CSe2 (Pbcn) by LDA => calculated Eg^dir 1.685 eV
MgC2 (P42/mnm, tetragonal), +1.5% biaxial strain in (110), no Poisson relaxation by GW (G0W0 from r²SCAN) => calculated Eg^dir 5.141 eV
LaRbSe2 (R-3m, rhombohedral), constrained to the RbLaS2 lattice by HSE06 => calculated Eg^dir 3.196 eV, Hill-averaged shear modulus GH 25.31 GPa, polycrystalline Young's modulus (Hill) 65.74 GPa, C11 91.76 GPa, C12 33.36 GPa, C13 40.82 GPa
C14H4S12 (P-1, triclinic), -2% equibiaxial strain in (001) by HSE06+D3(BJ) => calculated Eg^dir 2.016 eV
AuCs2Sb (Cmcm, orthorhombic) by HSE06 => calculated Eg^dir 1.834 eV, mh* (harmonic average over directions) 1.262 m_0
AlGa2N2P (Imm2, orthorhombic) by B1WC => calculated Eg^dir 1.272 eV, median of the energy distribution of optical transitions 7.013 eV
GeTi2C2Sn (I-4m2, tetragonal) by HISS (remark: doubtful) => calculated Eg^dir 0.626 eV
C10H4Br2N4S4 (P21/c) by HSE06+D3(BJ) => calculated Eg^dir 1.832 eV
Zn2BeMg2Te5 (I-4m2, tetragonal) by GGA-PBEsol => calculated Eg^dir 1.805 eV
C13H16Ru (P212121, orthorhombic) by HSE06+D3 => calculated Eg^dir 4.269 eV
β-GaSe, +1% [0001] uniaxial strain by r²SCAN+D3(BJ) => calculated Eg^dir 1.520 eV; vs measured: unstrained GaSe (P63/mmc): smallest direct gap 1.97 eV (powder, diffuse reflectance)
C16H11BrO (P1, triclinic) by GW (G0W0 from r²SCAN) => calculated Eg^dir 4.145 eV
InZnRbCl6 (P312, trigonal), constrained to the CsZnInCl6 lattice by optPBE-vdW => calculated Eg^dir 3.400 eV
SnK2MgS4 (P-42m, tetragonal), constrained to the MgAg2SnS4 lattice by r²SCAN0 => calculated Eg^dir 3.797 eV
La2Zr2O7 (P21) by DD-RSH-CAM+SOC => calculated Eg^dir 6.716 eV
AgCuPO3 (Pc, monoclinic) by BEEF-vdW => calculated Eg^dir 1.061 eV
GaIn4P5 (I-4, tetragonal) by OFR2 => calculated Eg^dir 0.873 eV; vs measured: Ga0.2In0.8P (alloy, F-43m): band gap 1.54 eV (single crystal, 300 K, direct, absorption)
Al2Ca2Te5 (P-3m1, trigonal), +1.6% equibiaxial strain in (0001) by HSE06+D3 => calculated Eg^dir 0.949 eV, energy relative to the unstrained structure 4.076 meV atom⁻¹, mean in-plane stress (negative in compression) 1.117 GPa
SiBi4Te7 (P-3m1, trigonal), -0.75% equibiaxial strain in (0001) by HSE06 => calculated Eg^dir 0.974 eV
S (C2/m, monoclinic), pressurized to 2 GPa by HSE06+D3(BJ) => calculated Eg^dir 1.560 eV
Cd5HgS3TeSe2 (Cm), -2.4% biaxial strain in the (001) plane by B1WC => calculated Eg^dir 0.921 eV
Ti2Si5C7 (R3m, rhombohedral), -2.25% equibiaxial strain in (0001) by GW (G0W0 from PBE) => calculated Eg^dir 1.811 eV
AlIn2YN4 (P4/mmm, tetragonal) by LDA => calculated Eg^dir 0.295 eV
TaLaPb2O6 (R-3, rhombohedral) by HSE06 => calculated Eg^dir 3.964 eV, Hill-averaged shear modulus GH 40.09 GPa, polycrystalline Young's modulus (Hill) 105.6 GPa, C11 154.8 GPa, C12 90.09 GPa, C13 58.67 GPa